Computed values

K1 O8 Pu1 S2 (P-1) was studied in r2SCAN+U, where its m(Pu) equals 4.53 Bohr magnetons. S4 Se2 Ta2 V1 (R3m) was studied in r2SCAN+rVV10, where its m(V) equals 1.04 Bohr magnetons. Co1 In3 Pt12 (P4/mmm) was studied in r²SCAN, where its m(Co) equals 2.37 Bohr magnetons. Cl2 Cu1 K2 O4 S1 (Pnma) was studied in r2SCAN+U, where its m(Cu) equals 0.64 Bohr magnetons. Within r²SCAN, Cu1 Ni4 Pt4 (I4/mmm) is found to have a m(Ni) of 0.94 Bohr magnetons, a m(Pt) of 0.35 Bohr magnetons and a m(Cu) of 0.09 Bohr magnetons. Within r²SCAN, ScFeRh2 (Fm-3m) is found to have a m(Sc) of -0.05 Bohr magnetons, a m(Fe) of 3.53 Bohr magnetons and a m(Rh) of 0.65 Bohr magnetons. Within r²SCAN, Ni8 Rh1 Se8 (Fm-3m) is found to have a m(Ni) of 0.23 Bohr magnetons and a m(Rh) of 0.18 Bohr magnetons. Within r²SCAN, MgCoSn4 (I4/mcm) is found to have a m(Co) of 1.24 Bohr magnetons. Within r2SCAN+U+rVV10, Cl9 Cr2 In3 Na1 (C2/m) is found to have a m(Cr) of 3.10 Bohr magnetons. Within r2SCAN+U, Tl2HgUBr6 (P1) is found to have a m(U) of 1.97 Bohr magnetons. Hf4 In1 Sc1 (Cmmm) was studied in r²SCAN, where its m(Sc) equals 0.15 Bohr magnetons. Ba1 S3 U1 (Imma) was studied in r2SCAN+rVV10, where its m(U) equals 1.87 Bohr magnetons. Within r2SCAN+U+rVV10, K2Ni(CO3)2·4H2O (P21/c) is found to have a m(Ni) of 1.73 Bohr magnetons. Li2CrZrS4 (P2/m) was studied in r²SCAN, where its m(Cr) equals 3.18 Bohr magnetons and its m(Zr) equals 0.06 Bohr magnetons. Cl6 Li1 Rb2 U1 (Fm-3m) was studied in r2SCAN+U, where its m(U) equals 2.70 Bohr magnetons. cadmium chromium sulfide thiospinel was studied in r²SCAN, where its m(Cr) equals 2.81 Bohr magnetons and its m(S) equals -0.07 Bohr magnetons. Experiment gives it an ordered moment of 3 μB (normal cubic spinel, single crystal, for Cr, 2 K, SQUID magnetometry). Y3MgZn2 (P4/mmm) was studied in r²SCAN, where its m(Mg) equals 0.03 Bohr magnetons. Within r²SCAN, Hf2FeZn (P4/mmm) is found to have a m(Hf) of -0.27 Bohr magnetons, a m(Fe) of 1.64 Bohr magnetons and a m(Zn) of -0.04 Bohr magnetons. Within r²SCAN, Fe1 Ga2 Rh4 Y1 (P4/mmm) is found to have a m(Y) of -0.05 Bohr magnetons, a m(Fe) of 3.39 Bohr magnetons and a m(Rh) of 0.34 Bohr magnetons. Within r²SCAN, La5 Sn3 Zn1 (P63/mcm) is found to have a m(Zn) of 0.07 Bohr magnetons and a m(Sn) of -0.06 Bohr magnetons. Within r2SCAN+U, Co1 Cr1 Ga1 O4 (P4122) is found to have a m(Co) of 2.51 Bohr magnetons and a m(Cr) of -2.45 Bohr magnetons. Within r2SCAN+U, Ba2 Mo1 O6 U1 (Fm-3m) is found to have a m(O) of 0.00 Bohr magnetons. Within r²SCAN, Co1 Fe1 Mn14 (P4/mmm) is found to have a m(Fe) of 2.61 Bohr magnetons and a m(Co) of 1.50 Bohr magnetons. F8 Hg1 Li2 Zn1 (C2/m) was studied in r²SCAN, where its m(Hg) equals 0.21 Bohr magnetons and its m(Zn) equals 0.21 Bohr magnetons. Within r²SCAN, Cr1 Mn3 Ni12 (P4/mmm) is found to have a m(Cr) of 2.31 Bohr magnetons. Within r²SCAN, M'-type ytterbium tantalate is found to have a m(Yb) of 0.94 Bohr magnetons. Ba2La4CuPtO10 (Cmmm) was studied in r²SCAN, where its m(Cu) equals 0.61 Bohr magnetons. Within r2SCAN+U, F8 Na1 Np2 (P-1) is found to have a m(Np) of 3.06 Bohr magnetons. Within r²SCAN, Ag1 Ga1 La3 (Cmcm) is found to have a m(Ga) of -0.05 Bohr magnetons. Within r2SCAN+U, MnInGaF6 (P312) is found to have a m(Mn) of 4.28 Bohr magnetons. F6 Fe1 K1 Pd1 (P312) was studied in r2SCAN+U, where its m(Fe) equals 4.09 Bohr magnetons and its m(Pd) equals -1.42 Bohr magnetons. Within r²SCAN, O6 Sn1 Ta1 Yb2 (C2/m) is found to have a m(Yb) of 0.51 Bohr magnetons.